{"compound": "LaY3O6", "space_group": "R3, #146", "system": "+1.2% (0001) biaxial strain", "method": "DFT-PBE", "direction-averaged hole mass mh (harmonic mean) [m0]": 1.877}
{"compound": "TaNbN", "space_group": "P31m, #157", "method": "SCAN", "average DOS within approximately ±0.2 eV of the Fermi level [states/eV per atom]": 0.345}
{"compound": "Zr2NiCo3", "space_group": "R-3m, #166", "method": "MACE-MPA-0 (machine-learned potential)", "mean atomic volume [Å³ per atom]": 13.9}
{"compound": "Ir2CoNiAl4", "space_group": "P4/mmm", "method": "DFT-PBE", "total magnetic moment per atom [μ_B/atom]": 0.06}
{"compound": "elemental antimony", "space_group": "P4/mmm, #123", "method": "MACE-MPA-0 (machine-learned potential)", "maximum phonon frequency at Γ (simulation cell) [cm⁻¹]": 44.43}
{"compound": "YGa2N3", "space_group": "Immm, #71", "method": "DFT (LDA)", "average electron effective mass [m0]": 0.13}
{"compound": "In3GaTe2Se2", "space_group": "F222, #22", "system": "uniaxial strain ε = +2% along [001]", "method": "DFT-r2SCAN", "distance from In to its farthest first-shell neighbor [Å]": 3.586, "mean ε_trans [%]": -0.384}
{"compound": "AuCu3-type YTl3", "space_group": "Pm-3m", "method": "DFT-PBE", "remark": "doubtful", "average DOS within approximately ±0.2 eV of the Fermi level [states/eV per atom]": 0.497}
{"compound": "Ta3VSe10", "space_group": "Pm", "method": "DFT (LDA)", "average DOS within approximately ±0.4 eV of the Fermi level [states/eV per atom]": 0.513}
{"compound": "PbCdSe2", "space_group": "R-3m", "method": "DFT-PBEsol", "B0 [GPa]": 62}
{"compound": "InAlO3", "space_group": "P63/mmc", "system": "+1% biaxial strain in the (10-10) plane", "method": "DFT-r2SCAN", "average electron effective mass [m0]": 0.29}
{"compound": "BaAlGaO3Br2", "space_group": "P-62c", "method": "SevenNet-0 (machine-learned potential)", "remark": "without LO-TO splitting", "highest optical phonon frequency at Γ [cm⁻¹]": 808}
{"compound": "CdHgSe2", "space_group": "P4/mmm, #123", "system": "P4/mmm starting geometry", "method": "DFT-PBEsol", "average DOS within approximately ±0.2 eV of the Fermi level [states/eV per atom]": 0.331, "average Fermi velocity [10⁵ m/s]": 6.036}
{"compound": "MnSb", "space_group": "P63/mmc", "method": "RPBE", "remark": "doubtful", "average Fermi velocity [10⁵ m/s]": 4.615}
{"compound": "cubic perovskite caesium lead bromide", "system": "shear strain of +1.8% between the [110] and [001] directions", "method": "HSE06@PBE", "theoretical smallest valence-to-conduction band gap at the same k-point [eV]": 1.919}
{"compound": "AgGa2", "space_group": "P4/mmm, #123", "method": "DFT (LDA)", "average DOS within approximately ±0.2 eV of the Fermi level [states/eV per atom]": 0.294, "average Fermi velocity [10⁵ m/s]": 10.53}
{"compound": "AuAgCo2In2", "space_group": "P-6m2, #187", "method": "DFT-PBEsol", "remark": "not the ground state", "degree of spin polarisation around EF [%]": -66.02, "maximum local spin moment [μB]": 1.489}
{"compound": "Cr3Pb", "space_group": "Pm-3n, #223", "method": "DFT-r2SCAN", "remark": "doubtful", "theoretical energy band gap [eV]": 0.00}
{"compound": "Li2SbNbO6", "space_group": "R-3, #148", "method": "DFT-PBE", "average electron effective mass [m0]": 0.70}
{"compound": "TlAlH4", "space_group": "I4/mcm, #140", "system": "+4.5% biaxial strain in (001), no Poisson relaxation", "method": "GLLB-SC", "direction-averaged hole mass mh (harmonic mean) [m0]": 0.522}
{"compound": "caesium hexafluorobismuthate", "space_group": "R-3, #148", "method": "PBEsol+D3", "theoretical smallest valence-to-conduction band gap at the same k-point [eV]": 2.494}
{"compound": "GaAlPBi", "space_group": "Pmm2", "system": "on the lattice of GaAlPSb", "method": "DFT-PBEsol", "B0 [GPa]": 71}
{"compound": "orthorhombic lanthanum yttriate", "space_group": "Pnma, #62", "system": "relaxed from Pna2_1", "method": "DFT-PBE", "formation energy from the elements [eV per atom]": -3.51}
{"compound": "MgZnO2", "space_group": "P-6m2, #187", "system": "uniaxial strain ε = +0.8% along [0001]", "method": "PBEsol+D3(BJ)", "mean atomic volume [Å³ per atom]": 11.0}
{"compound": "Ti3VNi2Al6", "space_group": "P2/m, #10", "method": "PET-OMat-S (machine-learned potential)", "remark": "without LO-TO splitting", "highest optical phonon frequency at Γ [cm⁻¹]": 372}
{"compound": "Pt2Ni2GeSi3", "space_group": "Pm, #6", "system": "uniaxial strain ε = -1% along [100]", "method": "DFT-PBE", "average DOS within approximately ±0.2 eV of the Fermi level [states/eV per atom]": 0.273, "strain energy Es [meV per atom]": 0.972, "uniaxial stress (tension positive) [GPa]": -2.050}
{"compound": "PVO4", "space_group": "Cmmm, #65", "system": "+2.4% biaxial strain in (001), no Poisson relaxation", "method": "DFT-PBEsol", "average DOS within approximately ±0.4 eV of the Fermi level [states/eV per atom]": 0.389, "maximum local spin moment [μB]": 1.079, "strain energy Es [meV per atom]": 18.63, "average in-plane stress (σxx + σyy)/2 (tensile > 0) [GPa]": 13.41, "measured": "unstrained PVO4 (Cmcm): ordered moment = 0.8 μB (for V, 2 K, neutron powder diffraction)"}
{"compound": "Li2ScTaTe4", "space_group": "P2/m, #10", "method": "DFT-PBE", "volumetric mass density [g/cm3]": 6.398, "mean NN distance [Å]": 2.875, "unit-cell parameter a [Å]": 6.962, "b [Å]": 3.984, "c-axis lattice parameter [Å]": 7.019, "angle β between the conventional lattice vectors a and c [degrees]": 90.15}
{"compound": "Li2Fe2TeO6", "space_group": "C2/m, #12", "method": "PBE+U", "formation energy from the elements [eV per atom]": -1.79}
{"compound": "L10 NiFe", "system": "+1% (110) biaxial strain", "method": "DFT-PBEsol", "average DOS within approximately ±0.2 eV of the Fermi level [states/eV per atom]": 0.632, "average Fermi velocity [10⁵ m/s]": 4.533, "degree of spin polarisation around EF [%]": -27.77, "maximum local spin moment [μB]": 2.533, "strain energy Es [meV per atom]": 1.550, "average in-plane stress (σxx + σyy)/2 (tensile > 0) [GPa]": 2.240, "measured": "unstrained NiFe (alloy, Fm-3m): ordered moment = 2.6 μB (for Fe, neutron diffuse scattering)"}
{"compound": "chalcopyrite LiInSe2", "space_group": "I-42d", "method": "DFT-PBEsol", "formation energy from the elements [eV per atom]": -0.84}
{"compound": "Sr2RuSnO6", "space_group": "C2/m, #12", "system": "shear strain of +4.5% between the [010] and [001] directions", "method": "DFT (LDA)", "average DOS within approximately ±0.2 eV of the Fermi level [states/eV per atom]": 0.490, "degree of spin polarisation around EF [%]": -96.23, "maximum local spin moment [μB]": 1.312}